Computed values

With PBEsol+SOC, we obtain for monoclinic CoNi3Ag2 (No. 10) an electronic density of states near the Fermi level (within about 0.2 eV) of 1.252 states/eV per atom, a maximum atom-resolved spin moment of 1.823 μB and a maximum on-site orbital magnetic moment (absolute value) of 0.102 μB. Calculations on trigonal BiSCl (bismuth sulfide chloride) (No. 156) with rev-vdW-DF2 yield a volume per atom of 28.0 Å3/atom. In the lab, BiSCl (Pnma) shows a volume of 25.33 Å³/atom (diffraction). Calculations on rhombohedral Al2O3 (aluminium oxide) (No. 160) (ε_biax = +3% in the (0001) plane) with HSE06+BSE yield a RI at 589 nm (incl. excitons) of 1.867. In the lab, unstrained Al2O3 (ruby, R-3c) shows a refractive index of 1.77 (ruby). With PET-OMat-S (machine-learned potential), we obtain for Ti3Os (Immm) a bulk elastic modulus of 150 GPa. With PBEsol, we obtain for orthorhombic Sc2InN3 (No. 71) (+3% uniaxial strain parallel to [100]) a calculated bandgap energy of 1.08 eV. With HSE06, we obtain for orthorhombic Rh4Ni (No. 71) a volume per atom of 13.0 Å3/atom. Calculations on rhombohedral Li4CaP2 (No. 166) with PBEsol yield a Θ_D (elastic) of 596.7 K. Calculations on CTi2 (P-3m1) with optB86b-vdW yield an electronic density of states near the Fermi level (within about 0.4 eV) of 0.877 states/eV per atom, a free-carrier plasma energy averaged over all directions of 3.310 eV, an intraband plasma energy for polarisation parallel to the basal plane of 3.683 eV, a Drude plasma energy ħω_p along the c axis of 2.396 eV, a ρ_0λ averaged over transport directions of 14.54 10⁻¹⁶ Ω m² and a (ρλ)_ab of 11.73 10⁻¹⁶ Ω m². With HSE06, we obtain for cubic Fr2MnI6 (No. 225) a maximum atom-resolved spin moment of 4.010 μB. Calculations on tetragonal Ti2WIn (No. 123) with optB88-vdW yield a calculated bandgap energy of 0.00 eV. With PBEsol, we obtain for monoclinic Na5CuO4 (No. 12) a conduction-band effective mass of 1.47 m_e. Calculations on rhombohedral TiTa2VC3 (No. 160) with PBEsol yield a calculated bandgap energy of 0.00 eV.